DFT (LDA) gives La3N2 (space group R-3m) (remark: without LO-TO splitting) a highest optical phonon frequency at Γ of 358 cm^-1.
DFT-PBEsol predicts that beta-lead dioxide (+1.2% (100) biaxial strain) (remark: without LO-TO splitting) has a highest optical phonon frequency at Γ of 609 cm^-1. In experiments on unstrained PbO2 (P42/mnm), the highest zone-centre phonon is 653 cm⁻¹ (Raman).
DFT (LDA) gives HfNiZn2 (space group F-43m) (remark: without LO-TO splitting) a highest optical phonon frequency at Γ of 214 cm^-1.
PET-OMAD-S (machine-learned potential) predicts that Ti6PdAu (space group Pm-3) (remark: without LO-TO splitting) has a highest optical phonon frequency at Γ of 286 cm^-1.
DFT-PBEsol gives V3Ga (space group Pm-3n) (on the lattice of Nb3Ga) (remark: without LO-TO splitting) a highest optical phonon frequency at Γ of 164 cm^-1.
Stillinger-Weber (force field) gives CdHgZn2Se4 (space group P3m1) (+2.25% [11-20]/[1-100] shear strain) (remark: without LO-TO splitting) a highest optical phonon frequency at Γ of 322 cm^-1.
DFT-PBEsol gives NbO (niobium monoxide) (space group Pm-3m) ((110)-plane biaxial strain: +3%, cell clamped out of plane) (remark: without LO-TO splitting) a highest optical phonon frequency at Γ of 443 cm^-1.
PET-OMat-S (machine-learned potential) gives Mg2ZnSe2Te (space group I-4m2) (on the lattice of Cd2ZnSe2Te) (remark: without LO-TO splitting) a highest optical phonon frequency at Γ of 291 cm^-1.
MACE-MPA-0 (machine-learned potential) predicts that MnCo (space group Pm-3m) ((110)-plane biaxial strain: +3.6%, cell clamped out of plane) (remark: without LO-TO splitting) has a highest optical phonon frequency at Γ of 210 cm^-1.
AM05 predicts that Rb2MnF4 (rubidium tetrafluoromanganate(II)) (space group I4/mmm) (remark: not the ground state; without LO-TO splitting) has a highest optical phonon frequency at Γ of 347 cm^-1.
DFT-r2SCAN predicts that CuAlSn2O6 (space group R3) (remark: without LO-TO splitting) has a highest optical phonon frequency at Γ of 674 cm^-1.
PET-MAD-S 1.6+D3(BJ) (machine-learned potential) gives Cd2ZnO3 (space group Cc) (remark: without LO-TO splitting) a highest optical phonon frequency at Γ of 534 cm^-1.
DFT-r2SCAN predicts that LuVS4 (space group C2/c) (remark: without LO-TO splitting) has a highest optical phonon frequency at Γ of 433 cm^-1.
r2SCAN+rVV10 predicts that Hf2SSe2Te (space group P3m1) (remark: without LO-TO splitting) has a highest optical phonon frequency at Γ of 296 cm^-1.
DFT-r2SCAN predicts that Sc6WO12 (space group R-3) (+5.4% [1-100]/[0001] shear strain) (remark: without LO-TO splitting) has a highest optical phonon frequency at Γ of 844 cm^-1.
DFT-HSE06 predicts that CsClF6 (space group R-3m) (remark: without LO-TO splitting) has a highest optical phonon frequency at Γ of 613 cm^-1.